At the HSE06 level, BaSnP2O8 in C2/m shows a mean distance d_avg of the 6 nearest atoms from the Sn site of 2.032 angstrom.
At the PBEsol level, MnP-type tungsten monophosphide ((001) biaxial strain, ε∥ = +4.5%, ε⊥ = 0) (remark: without LO-TO splitting) shows a maximum zone-center phonon frequency (no LO-TO splitting) of 378 cm⁻¹.
At the GLLB-SC level, BaSr2ZnSi2O8 in P-3m1 shows a theoretical minimum direct energy gap of 7.858 eV.
At the HSE06 level, PbHfO3 in C2/m shows a mean nearest-neighbour (NN) distance of lead for a coordination number of 6 of 2.628 angstrom.
According to r²SCAN, PtNi3O6 in R3 ((0001)-plane biaxial strain: +1%) (remark: without LO-TO splitting) has a maximum zone-center phonon frequency (no LO-TO splitting) of 624 cm⁻¹.
At the HSE06 level, ordered AuAlSe0.5S1.5 in Cm shows a theoretical VBM–CBM gap of 3.0 eV.
At the SevenNet-l3i5 (machine-learned potential) level, TiV4W in F-43m shows a longitudinal wave velocity of the polycrystalline aggregate of 5.450 km/s, an isotropic aggregate VS of 2.340 km/s and a θD from elastic constants of 321.5 K.
At the TM level, VRh in Cmcm shows an electronic DOS in a window of about ±0.4 eV centered on the Fermi energy of 0.897 states/eV per atom.
According to HISS, Pd2In3 in P-3m1 has a volume of 20 Å³/atom.
At the r²SCAN level, Si2C3 in I-4m2 (P = 2.5 GPa) shows a volume of 9 Å³/atom.
At the HSE06 level, BaTl2S4 in Cccm (remark: doubtful) shows an average electron effective mass of 0.31 m₀.
According to PBEsol, BaSr5S2Se4 in Cm has a longitudinal wave velocity of the polycrystalline aggregate of 4.371 km/s, an isotropic aggregate VS of 2.554 km/s and a θD from elastic constants of 272.8 K.
According to HISS, BaYZn4 in Immm (remark: doubtful: it relaxed to a cell whose proportions differ from the given one's by over 8%; without LO-TO splitting) has a maximum zone-center phonon frequency (no LO-TO splitting) of 165 cm⁻¹.
At the PBEsol level, Sr2Ag2CoO2S2 in I4/mmm (remark: without LO-TO splitting) shows a maximum zone-center phonon frequency (no LO-TO splitting) of 491 cm⁻¹.
At the MACE-MPA-0 (machine-learned potential) level, AgCu2AsSe4 in Pmn21 (on the lattice of AgCu2AsS4) (remark: without LO-TO splitting) shows a maximum zone-center phonon frequency (no LO-TO splitting) of 211 cm⁻¹.
According to r²SCAN, ordered In0.2Al0.8Sb in Imm2 (remark: doubtful) has an average electron effective mass of 0.30 m₀.
According to optB88-vdW, CaBi2ZrO6 in R-3 has an average electron effective mass of 0.59 m₀.
According to PBEsol, Ac4N2O2BrCl in C222 has an average electron effective mass of 0.34 m₀.
According to MACE-MPA-0 (machine-learned potential), ordered Ba3Mg0.5Zn0.5S4 in R32 has a volume of 30 Å³/atom.
According to PBEsol, CsY2TlSe4 in P-6m2 (ε_[0001] = +1%, uniaxial) has a theoretical minimum direct energy gap of 2.153 eV.
According to WC, CaIn2Te4 in I4/m has a hole effective mass (harmonic mean over directions) of 0.315 m₀.
According to LDA, LaTi3 in Cmmm (in the unit cell of LaSc3) has a magnetic moment per atom of 0.0 μB/atom.
At the r²SCAN level, Re3Si4 in I4/mmm (at 8 GPa) shows an electronic DOS in a window of about ±0.2 eV centered on the Fermi energy of 0.366 states/eV per atom.
At the rVV10 level, Sb2Te3 in P-1 shows a mass per unit volume of 5.564 g/cm^3, a mean nearest-neighbour distance of 2.879 angstrom, a unit cell dimension a of 7.039 angstrom, a unit cell dimension b of 9.547 angstrom, a length of lattice vector c of 11.80 angstrom and a mean distance d_avg of the 2 nearest atoms from the Te site of 2.888 angstrom. As measured, Sb2Te3 (R-3m) has a density of 6.5 g/cm³ (300 K).
According to r²SCAN+rVV10, molybdenum(III) fluoride in C2/m has a formation energy from the elements of -2.5 eV atom⁻¹.
According to r²SCAN, YRuP in P-62m has a unit cell dimension a of 6.844 angstrom, a length of lattice vector c of 3.767 angstrom, a mass per unit volume of 7.203 g/cm^3 and a mean nearest-neighbour distance of 2.626 angstrom.
At the PET-OMAD-S (machine-learned potential) level, silver selenogallate in P4_2/m (remark: without LO-TO splitting) shows a maximum zone-center phonon frequency (no LO-TO splitting) of 275 cm⁻¹. Experiment gives AgGaSe2 (I-42d) a highest zone-centre phonon of 252.1 cm⁻¹ (polarised infrared spectroscopy).
At the PBEsol level, Mn6GaSn2Si3 in Cmmm (at 4 GPa) shows an electronic DOS in a window of about ±0.4 eV centered on the Fermi energy of 0.975 states/eV per atom, a spin polarisation near the Fermi level of -36.57 % and a highest spin magnetic moment among all atomic sites of 1.405 μ_B.
According to HSE06, NaIF6 in R-3 (remark: doubtful: it relaxed to a cell whose proportions differ from the given one's by over 8%) has a lowest zone-centre optic mode frequency (negative when imaginary) of 24.09 cm⁻¹.
At the PET-OMat-S (machine-learned potential) level, RbK2InCl4 in P2/m ((001)-plane biaxial strain: +1.5%) shows a volume of 35 Å³/atom.
According to PBEsol, Ti2Co in I4/mcm has a volume of 14 Å³/atom. In the lab, Ti2Co (Fd-3m) shows a volume of 12.70 Å³/atom (diffraction).
According to r²SCAN, ordered Mo0.25W0.75 in Immm (in the unit cell of TaW3) (remark: without LO-TO splitting) has a maximum zone-center phonon frequency (no LO-TO splitting) of 242 cm⁻¹.